Simulation summary

As2Mn2Zn [#164]; r2SCAN; cohesive energy 3.04 eV/atom
Ga2S5Sn2 [#33]; OFR2; V/N 23.2 Å^3/atom [experiment: volume 23.33 Å³/atom (diffraction)]